Compound & Symmetry & System & experiment & Method & Remark & Result \\
\hline
ZrPd14Bi & P4/mmm & neutral N interstitial, 32-atom supercell & - & PBEsol & - & D(E) averaged from about 0.4 eV below to about 0.4 eV above EF 0.922 states/eV per atom \\
Ba2Au3Sn4As & P-4m2 & neutral Ba vacancy, 30-atom cell, from the pure elements & - & LDA & doubtful: it includes the strain energy of another functional's geometry & ΔEf 4.35 eV \\
gallium monosulfide & R-3m & Rh-on-Ga substitution, 1/14 substitution & GaS (3-layer polytype, R-3m): band gap = 2.55 eV (film, room-temperature photoluminescence) & HSE06 & - & calculated widest DOS gap near the Fermi level EF 1.438 eV; calculated HOMO-LUMO gap 1.438 eV; net spin magnetic moment per cell 2 μ_B; largest on-site spin moment 1.217 μ_B \\
tetragonal tin(II) oxide & - & Mo-on-Sn substitution, 1/16 substitution & - & LDA & - & D(E) averaged from about 0.4 eV below to about 0.4 eV above EF 0.151 states/eV per atom; degree of spin polarisation around EF 32.59 %; net spin magnetic moment per cell 3.255 μ_B \\
triiron silicide & Fm-3m & - & ordered moment = 2.3 μB (D03, for Fe, B site, approximate, neutron diffraction) & r²SCAN & - & D(E) averaged from about 0.4 eV below to about 0.4 eV above EF 0.746 states/eV per atom; degree of spin polarisation around EF -43.47 %; largest on-site spin moment 2.659 μ_B \\
beryllium dihydride(110) surface & I-42d & 13.9 Å thin film & - & PBEsol+D3 & - & E_vac − E_CBM 3.98 eV \\
IrPtNi2Al4(100) surface & I4mm & 10.1 Å thin film & - & HSE06 & - & D(E) averaged from about 0.2 eV below to about 0.2 eV above EF 0.275 states/eV per atom \\
LiIrF6 & R-3 & neutral Li-on-Ir antisite, vs. pure elements, 32 atoms/cell & - & r²SCAN & doubtful & ΔEf 5.44 eV \\
SrZnBiSb(100) surface & I4/mmm & 11.2 Å thin film & - & PBEsol+U & doubtful: it includes the strain energy of another functional's geometry & surface energy per unit area 0.66 J/m2 \\
Ag4AuSnSb2 & P-4m2 & - & - & PBEsol & - & D(E) averaged from about 0.4 eV below to about 0.4 eV above EF 0.340 states/eV per atom \\
Ga2Al3N5 & C2/m & neutral O interstitial, vs. pure elements, 40 atoms/cell & - & PBEsol+D3 & doubtful: it includes the strain energy of another functional's geometry & ΔEf 1.71 eV \\
SiO2 & P6322 & - & SiO2 (phase not stated): band gap = 9.0 eV (indirect) & HSE12s & - & calculated widest DOS gap near the Fermi level EF 7.652 eV; calculated HOMO-LUMO gap 7.652 eV \\
Y2Ni4CuP3 & P-4m2 & neutral P vacancy (5-fold site), vs. pure elements, 40 atoms/cell & - & PBEsol & - & ΔEf 2.71 eV \\
Al2B5N7 & C2 & P-on-N substitution (site 1 of 4), 7.14% P-doped & - & HSE06 & - & a-axis lattice constant 8.735 Å; length of lattice vector b 3.910 Å; c lattice constant 6.108 Å; average bond length at the dopant site (4 nearest neighbors) 1.862 Å; ΔV/V (per-atom volumes) 5.481 % \\
Pd5Se & P-1 & - & - & PET-OMat-S (machine-learned potential) & - & atomic volume 15.7 Å^3/atom \\
Ti3Sn & Pm-3m & Ta substituting for Sn, 1 in 8 & - & HSE06 & - & D(E) averaged from about 0.4 eV below to about 0.4 eV above EF 0.867 states/eV per atom \\
A15 Nb3Pt & Pm-3n & Cr substituting for Pt, 1 in 8 & - & PBEsol & - & D(E) averaged from about 0.4 eV below to about 0.4 eV above EF 0.985 states/eV per atom \\
Ti3Rh2NiGaAl2 & Amm2 & - & - & LDA & doubtful: it includes the strain energy of another functional's geometry & enthalpy of formation -0.74 eV/atom \\
Ca2Cu7Al3 & P2/m & In substituting for Al (next to 2 Al and 6 Cu), 1 in 6 & - & r²SCAN & - & D(E) averaged from about 0.4 eV below to about 0.4 eV above EF 0.411 states/eV per atom \\
Ca2Pd2Au3(001) surface & C2/m & 12.8 Å thin film & - & HSE06 & - & work function φ 4.30 eV \\
PdHg(001) surface & P213 & 7.8 Å thin film & - & HSEsol+SOC & - & calculated energy band gap 0.00 eV \\
Ga3AlAs2Sb2 & C2 & Pb-on-Ga substitution (site 2 of 2), 1/12 substitution & - & PBEsol & doubtful & energy of substitution 1.31 eV \\
NiHfP2 & P4/nmm & Al substituting for Ni, 1 in 8 & - & PET-OMat-S (machine-learned potential) & - & energy of substitution 0.60 eV \\
CaScPt2Al & I-4m2 & neutral Ca-on-Sc antisite, 45-atom cell & - & r2SCAN+SOC & - & D(E) averaged from about 0.4 eV below to about 0.4 eV above EF 0.490 states/eV per atom \\
SnGe14Si & R3m & neutral Ge vacancy (site 9 of 14), 48-atom supercell & - & revTPSS & doubtful & net spin magnetic moment per cell 0.000 μ_B \\
InGaS3 & P61 & Sn-on-In substitution, 1/6 substitution & - & PBEsol & doubtful & energy of substitution 1.06 eV \\
ferroelectric lithium metatantalate & R3c & Na-on-Li substitution, 1/8 substitution & - & r2SCAN+D3(BJ) & - & energy of substitution 0.69 eV \\
AlSiP & P3m1 & Hg-on-Al substitution (next to 3 P and 1 Si), 1/18 substitution & - & PBEsol & - & energy of substitution 1.92 eV \\
1T-hafnium(IV) telluride & - & - & - & HISS & - & D(E) averaged from about 0.4 eV below to about 0.4 eV above EF 0.079 states/eV per atom \\
NiAu(001) surface & P4/nmm & 13.9 Å thin film & - & PBEsol & - & work function φ 5.10 eV \\
MgRh2PdB & P2/m & Au-on-Pd substitution, 1/6 substitution & - & r2SCAN+SOC & - & D(E) averaged from about 0.4 eV below to about 0.4 eV above EF 0.708 states/eV per atom \\
YLuO3 & Cm & Ti-on-Lu substitution (site 2 of 3), 1/6 substitution & - & PBEsol & doubtful & calculated widest DOS gap near the Fermi level EF 3.268 eV \\